Simulation summary

Calculations on Ta2O5 (Pmmn) (-1.5% biaxial strain in the (100) plane) with PBE yield a unit cell dimension a of 3.909 Å, a b lattice parameter of 12.91 Å, a c-axis lattice parameter of 3.850 Å, a calculated density of 7.553 g cm⁻³, a mean nearest-neighbour (NN) spacing of 1.938 Å and a shortest Ta–neighbor distance in the first coordination shell of 1.899 Å. In experiments on unstrained Ta2O5 (phase not stated), the density is 7.93 g/cm³ (298 K).
With PBEsol, we obtain for CdZn2O3 (Cm) (-1.5% uniaxial strain parallel to [100]) a maximum first-shell Zn–neighbour separation r_max of 2.011 Å and an average strain perpendicular to the loading direction of 0.536 %.
With SevenNet-0 (machine-learned potential), we obtain for Ti2Mo2Co5Ni (P4/mmm) a wavenumber of the lowest-lying optical phonon at the Brillouin zone centre (negative if imaginary) of 60.12 cm-1.
With PBEsol, we obtain for GeSiN2O (Cc) (-3% biaxial strain parallel to (010)) a direction-averaged hole mass m_h (harmonic mean) of 2.132 m_0 and a mean in-plane stress (negative in compression) of -7.945 GPa.
Calculations on zinc-blende AlAs (F-43m) with PBE+D3 (remark: without LO-TO splitting) yield a highest optical phonon frequency at Γ of 359 cm-1. In the lab, it shows a highest zone-centre phonon of 363 cm⁻¹ (zinc blende, Raman).
Calculations on InGa3Al2N6 (P3m1) (+0.75% biaxial strain in the (0001) plane) with PBE yield a unit cell dimension a of 3.265 Å, a c-axis lattice parameter of 15.85 Å, a calculated density of 5.243 g cm⁻³, a mean nearest-neighbour (NN) spacing of 1.957 Å, a shortest Ga–neighbor distance in the first coordination shell of 1.974 Å and a maximum first-shell Ga–neighbour separation r_max of 1.992 Å.
Calculations on ZrTiSe4 (P21/m) with HSE06 yield a calculated energy gap of 0.9 eV.
Calculations on PdSi (F-43m) with PET-OMAD-S (machine-learned potential) yield an energy relative to the P213 phase of 474.3 meV atom⁻¹.
With WC, we obtain for Hf6CN5 (P-3m1) an enthalpy of formation of -2.0 eV/atom.
Calculations on SrZnVO4 (I4mm) with PET-OMat-S (machine-learned potential) yield an average volume per atom of 13 Å3/atom.
Calculations on NbMo4 (Fmmm) with PET-MAD-S 1.6 (machine-learned potential) yield an enthalpy of formation of 0.0 eV/atom.
Calculations on Ge2CO2 (I-4m2) (-1% biaxial strain in the (001) plane) with mBJ yield a calculated minimum vertical band gap of 3.164 eV.
Calculations on Cd5ZnO6 (P-3m1) with r²SCAN yield a unit cell dimension a of 3.282 Å, a c-axis lattice parameter of 16.19 Å, a calculated density of 7.953 g cm⁻³, a mean nearest-neighbour (NN) spacing of 2.313 Å, a shortest Zn–neighbor distance in the first coordination shell of 2.207 Å and a maximum first-shell Zn–neighbour separation r_max of 2.207 Å.
Calculations on Nb3WC2 (Cm) (+0.5% uniaxial strain parallel to [001]) with PBEsol yield a density of states within about 0.2 eV of the Fermi energy of 0.387 states/eV per atom, an E_strained − E_unstrained of 0.362 meV atom⁻¹ and a uniaxial tensile stress (negative in compression) of 1.939 GPa.
With PBE, we obtain for Ho10CoGa3 (P63/mmc) an enthalpy of formation of -0.3 eV/atom.
Calculations on Cu2ZnSnO4 (P-3m1) ((0001) in-plane biaxial strain of +2.25%, no out-of-plane cell relaxation) with SevenNet-0 (machine-learned potential) yield an E_strained − E_unstrained of 8.162 meV atom⁻¹ and a mean in-plane stress (negative in compression) of 4.031 GPa.
Calculations on a sheet of GaS (+3.6% biaxial strain in its plane) with PBE yield a calculated minimum vertical band gap of 1.517 eV.
With r²SCAN, we obtain for InBSb2 (R3m) (at 3 GPa) a density of states within about 0.2 eV of the Fermi energy of 0.178 states/eV per atom and a Fermi velocity averaged over the Fermi surface of 4.403 10⁵ m/s.
With PBEsol, we obtain for AuTlTe2 (I-4m2) (at the lattice parameters of AgTlTe2) a Fermi velocity averaged over the Fermi surface of 7.688 10⁵ m/s.
Calculations on SnSiO4 (Cmmm) with rev-vdW-DF2 yield an average volume per atom of 10 Å3/atom.
With PBEsol, we obtain for anatase-type ZrO2 (remark: without LO-TO splitting) a highest optical phonon frequency at Γ of 616 cm-1. In the lab, ZrO2 (monoclinic, P21/c) shows a highest zone-centre phonon of 753 cm⁻¹ (powder, Raman spectroscopy).
With LDA, we obtain for ZrMn2 Laves phase (spin polarisation off) a calculated energy gap of 0.0 eV.
Calculations on TiSi3O8 (P-4m2) with PBEsol (remark: doubtful) yield an electron effective mass of 3.25 m_0.
Calculations on η-AuSn4 (Ccce) (+0.5% biaxial strain parallel to (001)) with MACE-MPA-0 (machine-learned potential) yield an average volume per atom of 26 Å3/atom. In the lab, unstrained AuSn4 (Aea2) shows a volume of 24.84 Å³/atom (diffraction).
With PBE, we obtain for BaCo2As2 (I4/mmm) (at the lattice parameters of SrCo2As2) a magnetic moment of 0.2 μB per atom.
With optB88-vdW, we obtain for Zn5Se4Te (Imm2) an electron effective mass of 0.08 m_0.
Calculations on ZrSnCl6 (P-31m) with rev-vdW-DF2 yield a calculated density of 2.894 g cm⁻³, a mean nearest-neighbour (NN) spacing of 2.533 Å, a unit cell dimension a of 6.261 Å, a c-axis lattice parameter of 7.142 Å and a Sn-site bond length averaged over the 6 nearest neighbours of 2.862 Å.
With LDA, we obtain for CdZnS2 (P-4m2) (+2% uniaxial strain along [110]) a wavenumber of the lowest-lying optical phonon at the Brillouin zone centre (negative if imaginary) of 65.09 cm-1, an ε_∞ (isotropic average) of 6.370 and a static refractive index n(0) averaged over directions of 2.524.
Calculations on Si2GeSn (Cm) (+1% uniaxial strain along [100], other dimensions held) with PBEsol yield a density of states within about 0.4 eV of the Fermi energy of 0.124 states/eV per atom, an E_strained − E_unstrained of 0.772 meV atom⁻¹ and a uniaxial tensile stress (negative in compression) of 1.101 GPa.
Calculations on Si2CGe (P-4m2) with PBE yield an enthalpy of formation of 0.3 eV/atom.
With revTPSS, we obtain for Hg3PO4I (P213) (remark: doubtful: it includes the strain energy of another functional's geometry) an enthalpy of formation of -1.0 eV/atom.
Calculations on 1T-PtTe2 with PBE+D3(BJ) yield an elastic Debye temperature θ_D of 229.8 K.